Computed values

rhombohedral AlYO3 in R-3c, #167, ε_biax = +3% in the (0001) plane by HSE06@PBE => computed lowest direct bandgap 6.428 eV
monoclinic V3Ga3N8 in Pm, #6, +1.5% axial strain in the [001] direction by PET-OMat-S (machine-learned potential) => volume per atom 12.9 Å^3/atom
monoclinic IrLi2O3 in C2/m, #12, +1% axial strain in the [001] direction by GGA-PBEsol => maximum spin magnetic moment on a single atom 0.544 μB, strain energy E_s 0.093 meV/atom, stress along the uniaxial loading direction (positive for tension) 0.496 GPa [experiment: IrLi2O3 (Fddd): ordered moment 0.47 μB (for Ir, for a moment that rotates on an ellipse, at 5.6 K, by neutron diffraction, on a powder)]
hexagonal CoMg2 in P6_222, #180 by MACE-MPA-0 (machine-learned potential) => bulk elastic modulus 65 GPa
BiFe3O6 in Cmcm by PBE+U => formation enthalpy -1.60 eV per atom
marcasite-type OsSb2, +1% axial strain in the [100] direction by HSE06@PBE => computed band gap 0.67 eV [experiment: unstrained OsSb2 (Pnnm): optical gap 0.21 eV (at 298 K, by diffuse reflectance)]
rhombohedral AlSc2N3 in R3, #146 by DFT-LDA => reciprocal of the direction-averaged inverse hole effective mass 0.459 m_0
monoclinic AuTeI in P2_1/c, #14 by optB88-vdW => volume per atom 33.6 Å^3/atom [experiment: volume 32.36 Å³/atom (diffraction)]
CaSnPbCl6 in P312 by PET-OMat-S (machine-learned potential) => bulk elastic modulus 28 GPa
Ba2ScTaO6 in Pmm2 by r²SCAN (remark: doubtful) => reciprocal of the direction-averaged inverse hole effective mass 1.712 m_0
rhombohedral graphite (C) in R-3m, #166, C2/m before relaxation by rev-vdW-DF2 => bulk elastic modulus 159 GPa [experiment: C (diamond, Fd-3m): bulk modulus 443 GPa (polycrystal, CVD diamond)]
tetragonal AlSc2YN4 in I4/mmm, #139 by GGA-PBE => computed lowest direct bandgap 0.420 eV
hcp Sn by SCAN => volume per atom 26.8 Å^3/atom [experiment: Sn (I41/amd): volume 27.05 Å³/atom (diffraction)]
trigonal Sn6C5Ge in P3m1, #156, at 4.5 GPa by AM05 => mean density of states in a window of roughly ±0.4 eV centred on E_F 0.183 states/eV per atom
Zr2MoN3 in Immm by GGA-PBE => mean density of states in a window of roughly ±0.2 eV centred on E_F 0.425 states/eV per atom
orthorhombic ZnMgO2 in Pmc2_1, #26, with the lattice vectors of CdZnO2 by WC => arithmetic mean of the Voigt and Reuss shear moduli 42.05 GPa, Young's modulus (Voigt–Reuss–Hill average) 105.5 GPa, ν_VRH 0.254, isotropic aggregate V_P 5.877 km s⁻¹, S-wave velocity of the polycrystalline material 3.373 km s⁻¹
orthorhombic Mo2W2Nb3 in Fmm2, #42, under biaxial strain of +2.25% in the (001) plane, other dimensions fixed by PET-OMat-S (machine-learned potential) => strain energy E_s 25.29 meV/atom, ⟨σ_∥⟩ (tension positive) 10.08 GPa
Pb4C3Ge in Amm2, -1% uniaxial strain along [001] by PET-OMat-S (machine-learned potential) => volume per atom 22.5 Å^3/atom
PtSSe, two-dimensional structure, biaxial strain ε_∥ = +1.6% by SevenNet-0 (machine-learned potential) => wavenumber of the lowest-lying optical phonon at the Brillouin zone centre (negative if imaginary) 121.8 cm^-1
orthorhombic Ca3AsSb in Pmm2, #25, ε_biax = -1% in the (001) plane by GGA-PBE => unit-cell parameter a 4.745 Å, unit cell dimension b 5.235 Å, unit cell dimension c 7.285 Å, volumetric mass density 2.908 g/cm^3, mean NN distance 2.991 Å, min. As–1NN distance 2.932 Å
monoclinic ZnHgCaO3 in Cm, #8, at 8 GPa by GGA-PBEsol (remark: doubtful) => mean density of states in a window of roughly ±0.2 eV centred on E_F 0.040 states/eV per atom
stannite HgCu2SiTe4 in I-42m, #121, +1.5% [110] uniaxial strain, lateral dimensions fixed by MACE-MPA-0 (machine-learned potential) => strain energy E_s 1.469 meV/atom, stress along the uniaxial loading direction (positive for tension) 1.071 GPa
Y2TaPO8 in Cm by PBEsol0 => computed band gap 5.01 eV
Mn3Te4 in R-3m by r²SCAN+rVV10 => mean density of states in a window of roughly ±0.2 eV centred on E_F 0.488 states/eV per atom, near-E_F spin polarization 46.60 %, maximum spin magnetic moment on a single atom 3.601 μB
monoclinic WTiNb2O8 in Cm, #8 by DFT-LDA => mean density of states in a window of roughly ±0.4 eV centred on E_F 0.355 states/eV per atom
cubic Nb in Im-3m, #229, ε_biax = +0.75% in the (001) plane by EAM (force field) => volume per atom 18.2 Å^3/atom [experiment: unstrained Nb (Im-3m): volume 18.56 Å³/atom (diffraction)]
trigonal Hf4CNS2 in P312, #149 by MACE-MPA-0 (machine-learned potential) => arithmetic mean of the Voigt and Reuss shear moduli 100.5 GPa, Young's modulus (Voigt–Reuss–Hill average) 252.1 GPa, Γ-point frequency of the computational cell's topmost phonon branch 512.1 cm^-1, energy relative to the ordered P-3m1 structure -6.093 meV/atom
MgCdSnGeO6 in R3, -2% uniaxial strain along [1-100] by GGA-PBEsol => average Poisson strain 0.639 %
monoclinic Pt2MoW in Pm, #6, +4.5% axial strain in the [001] direction by GGA-PBEsol => mean density of states in a window of roughly ±0.2 eV centred on E_F 0.758 states/eV per atom, strain energy E_s 25.99 meV/atom, stress along the uniaxial loading direction (positive for tension) 10.80 GPa
hexagonal Co3Ti3Ge2Si in P-6, #174, ε_biax = +1.5% in the (10-10) plane by WC => computed band gap 0.00 eV
trigonal HfZr2O6 in P-3m1, #164, at 5 GPa by MACE-MPA-0 (machine-learned potential) => wavenumber of the lowest-lying optical phonon at the Brillouin zone centre (negative if imaginary) 90.68 cm^-1
NbWS4, sheet by GGA-PBEsol => formation enthalpy -1.01 eV per atom